Simulation summary

When the (11-20) surface of In2GaSbAs2 (space group P3m1) (6.6 Å film) is calculated with HSEsol, the calculated minimum vertical band gap is 1.205 eV.

When Te_I in Na3Cl2I (space group P-3m1, #164) (1/4 substitution) is calculated with PBEsol0, the calculated widest band gap in the vicinity of the Fermi level is 2.305 eV, the calculated energy gap between occupied and unoccupied states is 0.000 eV and the highest spin moment of any atom is 0.451 Bohr magnetons.

We ran rev-vdW-DF2 on TiTaRu2 (space group P4/mmm) (remark: doubtful: it includes the strain energy of another functional's geometry) and found that its E_form is -0.53 eV atom⁻¹.

When BiAsSb2S2Te4 (space group Cm, #8) is calculated with SevenNet-l3i5+D3(BJ) (machine-learned potential), the bulk modulus B is 27 GPa.

When V_Al^× (site 2 of 4) in gallium aluminum nitride (GaAl2N3) (space group P3m1, #156) (48-atom simulation cell) is calculated with PBE, the average outward displacement of the defect's nearest neighbors is 0.217 Å and the maximum host-atom displacement is 0.219 Å.

We ran r2SCAN on a neutral Zr-on-V antisite in C15 ZrV2 (space group Fd-3m) (24-atom cell, V-rich) and found that its formation energy E_f is 0.27 eV.

When the (010) surface of magnesium cadmium mercury telluride (MgCdHgTe3) (space group Imm2, #44) (4.6 Å thick layer) is calculated with r2SCAN, the calculated minimum vertical band gap is 1.931 eV.

We ran PBE on magnesium zinc oxide (Mg4ZnO5) (space group R-3m, #166) and found that its cell parameter a is 3.018 Å, its c lattice constant is 36.91 Å, its volumetric mass density is 4.151 g/cm³, its average nearest-neighbor distance is 2.126 Å and its mean bond length at the Zn site for 6-fold coordination is 2.165 Å.

We ran rev-vdW-DF2 on an isolated sheet of In2TeSe (space group Cm, #8) (thickness 1 layer) (remark: doubtful) and found that its E_vac − E_VBM is 5.90 eV.

When V_Te^× (site 3 of 7) in Mo4STe7 (space group P3m1, #156) (36-atom simulation cell) is calculated with rev-vdW-DF2 (remark: doubtful), the net magnetic moment of the simulation cell (spin only) is 0.118 Bohr magnetons and the highest spin moment of any atom is 0.044 Bohr magnetons.

When Sn_Sb in InGaPSb (space group Pmm2, #25) (1/8 substitution) is calculated with PBE (remark: doubtful), the net magnetic moment of the simulation cell (spin only) is 0.236 Bohr magnetons and the highest spin moment of any atom is 0.032 Bohr magnetons.

When a sheet of WMoTe4 (space group Cm) (2 layers) is calculated with PBE+D3(BJ), the calculated minimum vertical band gap is 1.043 eV.

We ran optB88-vdW on an isolated sheet of WMoS2Se2 (space group Cm, #8) (thickness 1 layer) and found that its m_e* is 0.44 mₑ.

When scandium aluminum oxide (ScAlO3) (space group R-3, #148) is calculated with MACE-MPA-0 (machine-learned potential) (remark: without LO-TO splitting), the highest Γ-point phonon frequency is 676 1/cm.

When F_O in cubic ReO3 (1/24 substitution) is calculated with PBE (remark: doubtful), the N(E) within ~0.4 eV of E_F is 0.268 states/eV per atom.

When hcp Ag is calculated with PBEsol, the cell volume per atom is 16.7 Å3/atom. As measured, it has a volume of 17.81 Å³/atom (diffraction).

When Li4NiHg2Sn intermetallic (space group R3m, #160) is calculated with PBEsol, the N(E) within ~0.4 eV of E_F is 0.354 states/eV per atom.

We ran PET-OMAD-S (machine-learned potential) on Cu_Al^× in RuCuAl4 intermetallic (space group P4/mmm, #123) (24-atom cell, chemical potentials of the pure elements) and found that its formation energy E_f is 0.43 eV.

When the (11-20) surface of Cd2HgS2Te (space group P3m1, #156) (4.3 Å thick layer) is calculated with PET-OMAD-S (machine-learned potential), the surface energy per unit area is 0.22 J m⁻².

We ran PBEsol on the (010) surface of Pt2GeSi (space group P21/m, #11) (5.5 Å thick layer) and found that its work function Φ is 4.83 eV.

When a neutral Sb vacancy (site 1 of 3) in BiSb3Se2Te4 (space group Cm) (30-atom cell) is calculated with PBE+D3(BJ) (remark: doubtful), the net magnetic moment of the simulation cell (spin only) is 0.032 Bohr magnetons and the highest spin moment of any atom is 0.003 Bohr magnetons.

We ran r2SCAN+rVV10 on Sc2TaNbRu4Si4 (space group Pm) (remark: doubtful: it includes the strain energy of another functional's geometry) and found that its mixing energy relative to ScTaRu2Si2 and ScNbRu2Si2 in the Pmn21 structure is -0.189 meV atom⁻¹.

When a sheet of Bi2Te2S (space group R3m) (1 layer) is calculated with PBE+D3(BJ) (remark: doubtful), the electron affinity χ is 4.07 eV.

When the (010) surface of zirconium titanium silicide (ZrTiSi2) (space group Pmc21, #26) (10.3 Å thick layer) is calculated with r2SCAN, the work function Φ is 3.76 eV.